Simulation summary

r²SCAN+rVV10 gives NiAs-type MnSb a density of 6.93 g/cm³, a cohesive energy of 3.37 eV/atom and a states at Fermi level of 0.403 per eV per atom. When MnSb (P63/mmc) is measured, the density is 6.9 g/cm³. the study of a defect (r²SCAN+rVV10, against HSE06's band edges) gives substitutional Ag on the Hg site (Ag_{Hg}) in cinnabar-type HgSe a defect's formation energy in mid-gap, under the growth that favours it of 0.28 eV. the study of adsorption in HSE06+D4 (starting from r²SCAN's structures) predicts that CoSc₂Si₂(201̄) surface (C2/m, monoclinic) has an adsorption energy of H by HSE06+D4 of -0.42 eV, an adsorption energy of CO by HSE06+D4 of -1.96 eV and an adsorption energy of H less that of CO by HSE06+D4 of 1.54 eV. r²SCAN gives KO₇P₂Y (Cmcm, orthorhombic) a density of 3.10 g/cm³, an energy above competing phases of 14 meV/atom and a cohesive energy of 5.78 eV/atom. r²SCAN+rVV10 gives Cd₃S₄Zn (I4̄2m, tetragonal) a volume of 23.5 Å³/atom. r²SCAN predicts that Sr2Rh3 (Cmce) has a density of 7.16 g/cm³, an energy above competing phases of 8 meV/atom, a cohesive energy of 4.24 eV/atom and a states at Fermi level of 0.66 per eV per atom. r²SCAN predicts that thortveitite-type Ge₂O₇Sc₂(110) surface has an adsorption energy of whole H2 in r2SCAN of -0.16 eV. r²SCAN gives Ho₃O₆Rh(213̄4) surface (R3̄, rhombohedral) (remark: 4f levels left out) an ionization energy of 3.66 eV. r²SCAN+U+rVV10 gives AsNiO₃ (P1, triclinic) a density of 5.10 g/cm³ and an energy above competing phases of 60 meV/atom. HSE gives AgAsK₂ (Cmcm, orthorhombic) a theoretical band gap of 1.72 eV. r²SCAN gives Ge₂IrLa₂ (C2/m, monoclinic) a net moment of 0.00 μB/atom. r²SCAN gives Hf3C2 (Fddd) a density of 12.45 g/cm³, an energy above competing phases of -13 meV/atom, a cohesive energy of 7.79 eV/atom and a states at Fermi level of 0.27 per eV per atom. r²SCAN+rVV10 predicts that BeP₂ (C2/c, monoclinic) has a net moment of 0.00 μB/atom. r²SCAN+rVV10 gives OZr₄(0001) surface (R3̄, rhombohedral) a surface energy of 2.04 J/m2. r²SCAN predicts that As₄CdIn₄S (R3m, rhombohedral) has a density of 5.37 g/cm³, an energy above competing phases of 13 meV/atom and a cohesive energy of 2.97 eV/atom. r²SCAN+rVV10 predicts that CdGeK₂S₄ (I4̄2m, tetragonal) has a net moment of 0.00 μB/atom. r²SCAN gives As₂CdSn₂ (R3̄m, rhombohedral) (face: (0 0 1)) (remark: on (0001)) a potential of zero charge in r2SCAN of -0.32 V and a double layer's capacitance in r2SCAN of 14.9 μF/cm². RPBE gives MgPdY (P6̄2m, hexagonal) an adsorption energy of H by RPBE of -0.798 eV. r²SCAN gives Co₂FePb₃ (Pmma, orthorhombic) an elongation of the equilibrium shape of 1.01, a flatness of the equilibrium shape of 1.12, a mean surface energy of the equilibrium shape of 0.656 J/m², a formation energy of a 5 nm particle of 0.448 eV per atom and a sphericity of the equilibrium shape of 0.94. r²SCAN+rVV10 gives AlGeLa (I4₁md, tetragonal) a volume of 23.3 Å³/atom. Measurements on it find a volume of 23.23 Å³/atom (diffraction). r²SCAN+rVV10 predicts that S₃Tl₂Zr(101̄) surface (P2₁/m, monoclinic) has a surface energy of 0.27 J/m2. r²SCAN gives MnPt₆Sc (Fm3̄m, cubic) a largest atomic moment of 4.17 μB, a magnetisation of 0.00 T, a size of the spin polarisation at Fermi level of 0.00 % and a lead of parallel spins over the best other order of -18 meV per magnetic atom. r²SCAN0 predicts that MoO₂₈Si₇Y₈ (Cm, monoclinic) has an energy of formation of -3.47 eV/atom. HSEsol predicts that Cs₇Ge₄Hg₄SrTe₁₆ (P1, triclinic) has a theoretical band gap of 0.00 eV. r²SCAN gives C₄Ta₅ (I4/m, tetragonal) an energy of formation of -0.69 eV/atom. r²SCAN predicts that GaGeTi (Cmcm, orthorhombic) has a density of 6.66 g/cm³, an energy above competing phases of 17 meV/atom, a cohesive energy of 4.26 eV/atom and a states at Fermi level of 0.50 per eV per atom. r²SCAN+rVV10 predicts that IPb₂Sb (R3̄m, rhombohedral) has a volume of 35.6 Å³/atom. HSE06 with spin-orbit coupling where it matters, at 300 K predicts that Ca₃MoN₄ (Pmn2₁, orthorhombic) has a density-of-states mass of the electrons in HSE06 of 1.74 mₑ. G0W0 with spin-orbit coupling gives kyawthuite (BiO₄Sb) a theoretical band gap of 4.41 eV. r²SCANh gives 2H-CuScO2 (P63/mmc) a theoretical least direct gap of 3.39 eV, a density of 4.60 g/cm³ and an energy above competing phases of 0 meV/atom. Experiment gives CuScO2 (3-layer polytype, R-3m) an optical gap of 3.88 eV (powder, UV-vis absorption spectra). GGA-PBEsol predicts that La₃₆NbO₇₂W₅ (P1̄, triclinic) has a density of 6.67 g/cm³, an energy above competing phases of 7 meV/atom and a states at Fermi level of 0.23 per eV per atom. r²SCAN+rVV10 predicts that AgAlTe₄Zn₂ (I4̄, tetragonal) has a volume of 29.1 Å³/atom.